{"compound": "CdSe", "space_group": "Pmmn", "system": "(100) surface, 10.8 Å film", "method": "HSE06 hybrid DFT", "calculated band gap [eV]": 2.15, "experiment": "bulk CdSe (P63mc): band gap = 1.7 eV (300 K)"}
{"compound": "Bi₂SOTe", "space_group": "I-4m2", "method": "rMS-RPBEl", "calculated band gap [eV]": 0.00}
{"compound": "Li₂O", "space_group": "P4₂/mnm", "method": "GW (G0W0 from PBEsol)", "calculated band gap [eV]": 5.41, "experiment": "Li2O (Fm-3m): band gap = 8.0 eV"}
{"compound": "TiIrAl₂(100) surface", "space_group": "I-4m2", "system": "5.8 Å film", "method": "r2SCAN meta-GGA", "calculated band gap [eV]": 0.00}
{"compound": "WSnS₄", "space_group": "Pmmn", "system": "2D slab, 3 layers", "method": "r²SCAN+rVV10+SOC", "calculated band gap [eV]": 0.00}
{"compound": "FePt₂(001) surface", "space_group": "I4/mmm", "system": "17.0 Å film", "method": "DFT-LDA", "calculated band gap [eV]": 0.00}
{"compound": "PbSn2S2Se", "space_group": "Cmc21", "system": "(100) surface, 11.3 Å film", "method": "HSE06 hybrid DFT", "calculated band gap [eV]": 1.25}
{"compound": "Ti₃TaNb", "system": "thin (110)-oriented layer, about 10 Å thick (on the ordered crystal's own axes), with Hf for the outermost Nb", "method": "HSE06 hybrid DFT", "calculated band gap [eV]": 0.00}
{"compound": "Ta₂NbWC₄(11-20) surface", "space_group": "R3m", "system": "6.2 Å film", "method": "HSE06 hybrid DFT", "calculated band gap [eV]": 0.00}
{"compound": "ZnMoO4", "space_group": "P2/c", "system": "(110) surface, 10.8 Å film", "method": "HSE06 hybrid DFT", "calculated band gap [eV]": 3.95, "experiment": "bulk ZnMoO4 (wolframite, P2/c): band gap = 3.22 eV"}
{"compound": "ordered Cd₀.₈Hg₀.₂Se(11-20) surface", "space_group": "R3m", "system": "8.6 Å film", "method": "DFT-LDA", "calculated band gap [eV]": 1.23}
{"compound": "AcCN₂F(010) surface", "space_group": "P2₁/m", "system": "6.2 Å film", "method": "HISS", "calculated band gap [eV]": 4.83}